Computed values

Ga2AlP3 (Imm2, no. 44) was studied in PET-OMat-S (machine-learned potential), where its Voigt–Reuss–Hill shear modulus equals 48.82 GPa and its VRH-averaged elastic modulus E equals 121.0 GPa.
Bi6Te5Se (P3m1) (-3% biaxial strain in the (0001) plane, other dimensions held) was studied in PBE+D3(BJ), where its E_strain equals 19.84 meV per atom and its mean in-plane stress (negative in compression) equals -3.446 GPa.
Within LDA, Al3GaO6 (R3) is found to have a calculated Eg^dir of 5.039 eV. In the lab, Al3GaO6 (alloy, R-3c) shows a band gap of 7.88 eV (film, XPS energy-loss onset).
Within CHGNet 0.3.0 (machine-learned potential), Mo2N (I4_1/amd, no. 141) (+2% uniaxial strain along [001]) is found to have an E_strain of 0.748 meV per atom and a uniaxial stress (+ tensile, − compressive) of 0.531 GPa.
Within PBE+U, CrI2O7 (Cmcm, no. 63) is found to have an atomic volume of 15.6 A^3/atom.
WC-type MoN (-1% biaxial strain in the (10-10) plane) was studied in GGA-PBEsol, where its density of states N(E) averaged over approximately EF ± 0.2 eV equals 0.517 states/eV per atom, its mean magnitude of the group velocity on the Fermi surface equals 6.512 10⁵ m/s, its E_strain equals 5.095 meV per atom and its mean in-plane stress (negative in compression) equals -8.366 GPa.
Si3GeN4SeO (P1, no. 1) (-0.75% biaxial strain in the (100) plane) was studied in PBE0@PBE, where its calculated bandgap energy equals 5.69 eV.
Within PET-OMat-S (machine-learned potential), ScGeSbTe4 (P2, no. 3) is found to have a maximum phonon frequency at Γ (simulation cell) of 199.6 cm-1 and a total energy with respect to the F222-ordered phase of 10.56 meV per atom.
Li2CdSiO4 (C222_1, no. 20) (+1% uniaxial strain along [001]) was studied in GGA-PBE, where its electron band mass equals 0.48 mₑ.
Within GGA-PBEsol, InAlN2 (P-4m2, no. 115) is found to have an atomic volume of 12.8 A^3/atom.
Within WC, RhCoAl2 (P4/mmm, no. 123) (remark: doubtful: it includes the strain energy of another functional's geometry) is found to have a formation energy from the elements of -0.80 eV/atom.
Within GGA-PBEsol, AlBN2 (P3m1, no. 156) (at 16 GPa) is found to have a directionally averaged hole effective mass (harmonic mean) of 0.895 mₑ.